Calculated properties

scheelite-type ScVO4, biaxially strained by -1% in the (110) plane by DFT-LDA => computed direct gap Eg,dir 2.166 eV [experiment: unstrained ScVO4 (I41/amd): optical gap 3.49 eV (77 K, lowest band of the luminescence excitation spectrum)]